Calculations on Pb2TlO2Br (P4mm, #99) with HSE06+D3 yield a calculated band gap of 1.89 eV. With PBEsol, we obtain for W3ReGeAs5 (Cm) an average volume per atom of 16.9 Å³ per atom. With r2SCAN, we obtain for GaIrCa2C6 (Pmmm, #47) a net magnetic moment μ of 0.00 Bohr magnetons per atom. Calculations on the (001) surface of LiBeAs (P4/nmm) with r2SCAN+rVV10 yield an E_vac − E_VBM of 3.26 eV. Calculations on Sn2Sc2La2C(001) (I4/mmm, #139) with PET-MAD, on structures that it relaxed and DFT didn't (remark: on (001), nearest to Sc) yield a MLIP energy of adjacent coadsorbed N2 fragments (MLIP-relaxed structures) of -0.82 eV. Calculations on Mo Σ5(310) with B and N with PBE yield a boundary energy σGB of -1.10 J m⁻², an embrittlement potency of -0.069 eV per solute and a GB excess volume of 0.545 Å. Calculations on InPt2La2Ge3 (Immm, #71) with PBEsol yield a net magnetic moment μ of 0.00 Bohr magnetons per atom. Calculations on AlPtLi2 (F-43m, #216) with r2SCAN yield a formation energy of -0.73 eV per atom. Calculations on LiBaHTe (P3m1) with r2SCAN+rVV10 yield a mass density of 4.83 g cm⁻³, a decomposition energy (negative if stable) of -1 meV atom⁻¹ and a cohesive energy (E_coh) of 3.47 eV per atom. Calculations on Os2KB2(001) (I4/mmm, #139) with r2SCAN yield a workfunction of 1.06 eV. With PBE, we obtain for Bi2GeTe4 (R-3m) (compare: mixture) a PBE-optimized volume of 34.08 Å³ per atom and a ΔEf (PBE) of -0.190 eV per atom. Experimentally, it has a volume of 29.61 Å³/atom (diffraction) and a formation enthalpy of -114 kJ/mol. Calculations on CaPt (Pm-3m) (no spin) with r2SCAN+rVV10 yield a formation energy of -0.89 eV per atom. With r2SCAN+rVV10, we obtain for HgCd2F6 (I4/mmm) an electron effective mass m* of 0.41 m₀. With r2SCAN, we obtain for V2HfScSi2 (I4mm, #107) an average volume per atom of 16.3 Å³ per atom. Calculations on Rb26Si6O25 (P3, #143) with r2SCAN yield a calculated smallest direct band-gap energy Eg,dir of 1.73 eV. Calculations on yttrium oxycarbonate (Cm, #8) with HSE06 yield a calculated band gap of 6.07 eV.